| Crystal | Space group | Case | Functional | Result | experimental value |
|---|---|---|---|---|---|
| orthorhombic CaInAlS4 | Cmcm | - | DD-RSH-CAM | computed widest DOS gap near the Fermi level EF 3.215 eV; computed gap between the highest occupied and lowest unoccupied levels 3.215 eV | - |
| Hf3PtSe8 | C2/m | neutral H interstitial, 36-atom cell | r2SCAN+D3(BJ) | computed widest DOS gap near the Fermi level EF 0.216 eV; computed gap between the highest occupied and lowest unoccupied levels 0.000 eV | - |
| MgTe2 | Pnnm | Sb substituting for Te, 1 in 32 | HSE | computed widest DOS gap near the Fermi level EF 0.986 eV; computed gap between the highest occupied and lowest unoccupied levels 0.000 eV | - |
| Tl2O | R-3m | neutral Tl vacancy (site 1 of 2), 24-atom cell | HSE | computed widest DOS gap near the Fermi level EF 0.264 eV; computed gap between the highest occupied and lowest unoccupied levels 0.210 eV; total magnetic moment per cell 1 Bohr magnetons; maximum site-projected spin moment 0.197 Bohr magnetons | - |
| rhombohedral ordered In0.5Al0.5As0.5Sb0.5 | R3m | substitutional tellurium on the antimony site (next to 1 Al and 3 In), 1/8 substitution | HSE | computed widest DOS gap near the Fermi level EF 0.659 eV; computed gap between the highest occupied and lowest unoccupied levels 0.000 eV | - |
| hexagonal NaAgF2 | P6_3/mmc | - | r2SCAN+D4 | computed widest DOS gap near the Fermi level EF 1.982 eV; computed gap between the highest occupied and lowest unoccupied levels 1.982 eV | - |
| AgAlO2 | P63/mmc | Pb substituting for Ag, 1 in 8 | GGA-PBEsol | computed widest DOS gap near the Fermi level EF 0.513 eV; computed gap between the highest occupied and lowest unoccupied levels 0.000 eV | undoped AgAlO2 (Pna21): band gap 2.83 eV |
| WZ indium arsenide | - | substitutional aluminum on the indium site, doped with 12.5% aluminum | HSE | computed widest DOS gap near the Fermi level EF 0.663 eV; computed gap between the highest occupied and lowest unoccupied levels 0.663 eV | InAs (wurtzite, P63mc): band gap 0.44 eV (nanostructure, 300 K, polarized photocurrent spectroscopy) |
| Ga2Se3 | C2/m | Zn substituting for Ga (4-fold site), 1 in 12 | PBEsol+D3 | computed widest DOS gap near the Fermi level EF 1.223 eV; computed gap between the highest occupied and lowest unoccupied levels 0.000 eV | undoped Ga2Se3 (phase not stated): band gap 1.98 eV |
| wolframite indium niobate | - | substitutional antimony on the indium site, 1/4 substitution | GGA-PBEsol | computed widest DOS gap near the Fermi level EF 1.675 eV; computed gap between the highest occupied and lowest unoccupied levels 1.675 eV | - |
| rhombohedral Zn3Al2Se6 | R3 | - | BEEF-vdW | computed widest DOS gap near the Fermi level EF 1.897 eV; computed gap between the highest occupied and lowest unoccupied levels 1.897 eV | - |
| monoclinic Ca3Al2As4 | C2/c | substitutional indium on the aluminum site, 1/8 substitution | r²SCAN | computed widest DOS gap near the Fermi level EF 1.448 eV; computed gap between the highest occupied and lowest unoccupied levels 1.448 eV | - |